Calculated properties

| Crystal | Space group | System | Method | Remark | Result | measured |
|---|---|---|---|---|---|---|
| TiCuPt | P63/mmc | - | GGA-PBEsol | - | V/N 14.4 A^3/atom | - |
| YScIn2N4 | I4/mmm | - | HSE | - | calculated smallest valence-to-conduction band gap at the same k-point 1.237 eV | - |
| C1 Ga1 Sc3 | P63/mmc | constrained to the Sc3GaO lattice | SOGGA | doubtful | density of states N(E) averaged over approximately E_F ± 0.2 eV 0.391 states/eV per atom | - |
| As2 C1 Sc2 Y2 | I4/mmm | - | SCAN | - | calculated energy gap 0.00 eV | - |
| Ge2 Hf1 Nb2 Zr1 | I4mm | - | r²SCAN+SOC | - | enthalpy of formation -0.74 eV/atom | - |
| As1 B2 N1 | P-4m2 | -0.8% [001] uniaxial strain | GGA-PBEsol | without LO-TO splitting | highest optical phonon frequency at Γ 840 cm⁻¹ | - |
| B1 Br2 Mg1 O3 Tl1 Zn1 | R3 | - | PBE0 | - | calculated energy gap 5.11 eV | - |
| CdMgSSe | R3m | - | GGA-PBEsol | doubtful | total (electronic + ionic) dielectric constant 8.6 | - |
| MgYScHfO6 | R3 | -2.4% biaxial strain in the (0001) plane | HSE | - | calculated energy gap 6.40 eV | - |
| Cu3Ti-type Cu3Sn | - | shear strain of +4.5% between the [010] and [100] directions | r²SCAN | doubtful: two programs disagree under PBEsol | distance from Cu to its farthest first-shell neighbor 2.960 Å | - |
| MgCd2Zn2Te5 | I-4m2 | - | r²SCAN | - | density 5.252 g/cm3; nearest-neighbor distance averaged over all atoms 2.737 Å; a-axis lattice constant 4.488 Å; unit-cell edge length c 31.95 Å; average Zn-site bond length (4 nearest neighbors) 2.677 Å | - |
| Ga3 In2 P4 Sb1 | Imm2 | - | HSE | - | calculated smallest valence-to-conduction band gap at the same k-point 0.840 eV | - |
| Al4 Ni2 Ta1 Ti1 | Pmm2 | - | HSE03+SOC | - | V/N 14.3 A^3/atom | - |
| Hf1 Ti3 Zn4 | I4/mmm | - | LDA | - | V/N 15.0 A^3/atom | - |
| Pt1 Rh5 | P4/mmm | - | HSEsol | - | density of states N(E) averaged over approximately E_F ± 0.2 eV 0.910 states/eV per atom | - |
| N5 Ru1 Ta2 V2 | P3m1 | - | HSE | - | enthalpy of formation -0.74 eV/atom | - |
| Ti1 V1 W2 | P4/mmm | - | LAK | - | calculated energy gap 0.00 eV | - |
| As1 Cl1 Se1 | C2/m | - | r²SCAN+D3(BJ) | - | hole effective mass (harmonic mean over directions) 0.756 m_0; polycrystalline shear modulus in the Voigt-Reuss-Hill approximation 10.23 GPa; Hill Young's modulus E_H 26.95 GPa; Hill-averaged Poisson ratio 0.318 | - |
| Al1 N1 | R3m | - | r²SCAN | without LO-TO splitting | highest optical phonon frequency at Γ 873 cm⁻¹ | Al1 N1 (F-43m): highest zone-centre phonon 646 cm⁻¹ (film, infrared spectroscopic ellipsometry) |
| rock-salt NaCl | Fm-3m | +2.4% biaxial strain in the (110) plane | GGA-PBEsol | without LO-TO splitting | highest optical phonon frequency at Γ 165 cm⁻¹ | NaCl (Fm-3m): highest zone-centre phonon 164 cm⁻¹ (film, far-infrared transmission) |
| F6 Mo1 Pb1 | R-3 | - | GGA-PBEsol | doubtful | density 4.562 g/cm3; a-axis lattice constant 5.864 Å; unit-cell edge length c 15.29 Å | - |
| Ni2 Sn1 Zr2 | Cmmm | +1.5% biaxial (010) strain at constant perpendicular cell length | r²SCAN+SOC | - | density of states N(E) averaged over approximately E_F ± 0.2 eV 0.610 states/eV per atom; strain-induced change in total energy 6.855 meV/atom; half-trace of the in-plane stress tensor (compression negative) 4.032 GPa | - |
| KIn2Br3 | Immm | - | HSE | - | calculated energy gap 2.71 eV | - |
| Al1 As1 Ga3 P3 | Pm | - | r²SCAN | without LO-TO splitting | highest optical phonon frequency at Γ 439 cm⁻¹ | - |